Calculated properties

At the HSE06+D3 level, WB4 [P63/mmc] shows an isotropic shear modulus of 252 GPa, an effective isotropic Young modulus Y of 603 GPa, a ν_iso of 0.196, a C11 of 631 GPa, a C12 of 139 GPa and a C13 of 103 GPa.
According to BEEF-vdW, B1 sodium iodide has an isotropic shear modulus of 9.57 GPa, an effective isotropic Young modulus Y of 23.9 GPa, a ν_iso of 0.250, a C11 of 32.4 GPa, a C12 of 7.7 GPa and a C13 of 7.7 GPa. Measurements on NaI (Fm-3m) find a shear modulus of 8.4 GPa, a Young's modulus of 22 GPa, a Poisson's ratio of 0.25 (298.15 K), a C11 of 30.25 GPa (NaCl structure, single crystal, 298 K, adiabatic, ultrasonic) and a C12 of 9.12 GPa (single crystal, 300 K).
At the SCAN level, Al [Fm-3m] shows an isotropic shear modulus of 22.3 GPa, an effective isotropic Young modulus Y of 61.1 GPa, a ν_iso of 0.373, a C11 of 111 GPa, a C12 of 65.2 GPa and a C13 of 65.2 GPa. In experiments on it, the shear modulus is 26.1 GPa (293 K), the Young's modulus is 70 GPa (bulk), the Poisson's ratio is 0.33 (cast), the C11 is 108 GPa (fcc, single crystal, 298 K) and the C12 is 61.3 GPa (cubic, single crystal, 298 K).
At the PBE0 level, rock-salt TiN [Fm-3m] shows an isotropic shear modulus of 208 GPa, an effective isotropic Young modulus Y of 511 GPa, a ν_iso of 0.230, a C11 of 641 GPa, a C12 of 154 GPa and a C13 of 154 GPa. Experiment gives TiN (Fm-3m) a shear modulus of 176.2 GPa, a Young's modulus of 345 GPa, a Poisson's ratio of 0.25, a C11 of 625 GPa (cubic) and a C12 of 171 GPa (cubic).
At the revPBE level, body-centered orthorhombic beryllium hydride shows an isotropic shear modulus of 21.9 GPa, an effective isotropic Young modulus Y of 47.3 GPa, a ν_iso of 0.0783, a C11 of 33.1 GPa, a C12 of -2.8 GPa and a C13 of 0.0 GPa.
According to optB88-vdW, niobium iron antimonide half-Heusler has an isotropic shear modulus of 77.9 GPa, an effective isotropic Young modulus Y of 202 GPa, a ν_iso of 0.298, a C11 of 309 GPa, a C12 of 95.3 GPa and a C13 of 95.3 GPa.
At the revPBE level, rock-salt BaS [Fm-3m] shows an isotropic shear modulus of 23.1 GPa, an effective isotropic Young modulus Y of 57.6 GPa, a ν_iso of 0.248, a C11 of 79.6 GPa, a C12 of 17.4 GPa and a C13 of 17.4 GPa.
At the r²SCAN level, cubic indium phosphide [F-43m, cubic] shows an isotropic shear modulus of 34.2 GPa, an effective isotropic Young modulus Y of 87.8 GPa, a ν_iso of 0.282, a C11 of 97.0 GPa, a C12 of 52.4 GPa and a C13 of 52.4 GPa. When it is measured, the shear modulus is 34.3 GPa (isotropic average of measured elastic constants), the Young's modulus is 89 GPa, the Poisson's ratio is 0.36, the C11 is 101.1 GPa (298 K) and the C12 is 57.6 GPa (single crystal, 298 K).